DFT results

crystal & symmetry & functional & remark & result & observed \\
\hline
Li2NiFe3F12 & P321 & r2SCAN+U & - & cell volume per atom 11 Å^3/atom & - \\
YEuF5 & #125 & r2SCAN+U, with Eu²⁺ and U = 5 eV & - & lowest empty 4f level in r2SCAN+U 14.8 eV; uppermost filled 4f level position calculated with r2SCAN + Hubbard U 3.8 eV & - \\
SnLa2O2S3 & #62 & r2SCAN & - & theoretical density 5.24 g/cm^3; decomposition energy ΔEd (compound minus competing phases) -26 meV per atom; cohesive energy per atom 5.58 eV per atom & SnLa2O2S3 (orthorhombic): density 5.37 g/cm³ (single crystal, calculated from lattice parameters) \\
EuZr(BO3)2 & R-3 & r2SCAN & - & cell volume per atom 12 Å^3/atom & - \\
VF2 (vanadium difluoride) & #164 & r2SCAN+rVV10 & - & cell volume per atom 12 Å^3/atom & VF2 (P42/mnm): volume 12.44 Å³/atom (diffraction) \\
LaSbTe & #62 & PBE & - & cell volume per atom 32 Å^3/atom & - \\
V2FeZnLiO8 & #8 & r2SCAN+U & - & calculated Eg 2.5 eV & - \\
BaLaCu4O8 & Cmmm & r2SCAN & - & cell volume per atom 14 Å^3/atom & - \\
GdRuAl4 & Cmcm & r2SCAN & - & E_form -0.5 eV per atom & - \\
Tl3VO4 (thallium(I) orthovanadate) & #40 & r2SCAN & - & theoretical density 7.84 g/cm^3; decomposition energy ΔEd (compound minus competing phases) 22 meV per atom; cohesive energy per atom 4.44 eV per atom & - \\
OsK3N3 & #15 & r2SCAN+rVV10 & - & magnetic moment 0.0 μB per atom & - \\
K2AgBi & Cmcm & PBE & - & theoretical density 4.43 g/cm^3; cohesive energy per atom 2.05 eV per atom & - \\
γ-lithium iron dioxide & #141 & r2SCAN linear response & - & mean-field T_N from linear-response exchange constants 716 K & - \\
Gd2O2Te (gadolinium oxytelluride) & #139 & r2SCAN & - & magnetic moment 0.0 μB per atom & - \\
RuMnO4 & #14 & r2SCAN+U & - & theoretical density 6.12 g/cm^3; decomposition energy ΔEd (compound minus competing phases) -6 meV per atom & - \\
VTiB3 & #63 & r2SCAN & - & shear modulus 256.3 GPa; E-modulus 585 GPa & - \\
cubic potassium fluorogermanate & - & HSE06 & - & magnetic moment 0.0 μB per atom & - \\
VLiF5 & #15 & r2SCAN+U & the magnetic order is undecided & magnetic moment 0.1 μB per atom & - \\
Co2MnH3 & #47 & r2SCAN & - & magnetic moment 1.0 μB per atom & - \\
CrW5P2 & #115 & r2SCAN & - & magnetic moment 0.0 μB per atom & - \\
MnLi2OSe & #51 & r2SCAN & - & current spin polarization along the optimal direction 0.0 %; maximum altermagnetic splitting ΔE_max 0.00 eV; mean altermagnetic band splitting 0.000 eV; energy of the lowest non-altermagnetic order relative to the lowest altermagnetic order -1.7 meV per magnetic atom & - \\
NiCuLiF6 & #146 & r2SCAN+U & - & magnetic moment 0.0 μB per atom & - \\
IrMnBaO6 & #163 & r2SCAN+U & - & largest local moment 2.59 Bohr magnetons; saturation magnetic polarisation Js 0.00 T & - \\
ScY2H3Te3 & #187 & r2SCAN+rVV10 & - & theoretical density 6.09 g/cm^3; decomposition energy ΔEd (compound minus competing phases) 12 meV per atom; cohesive energy per atom 4.31 eV per atom & - \\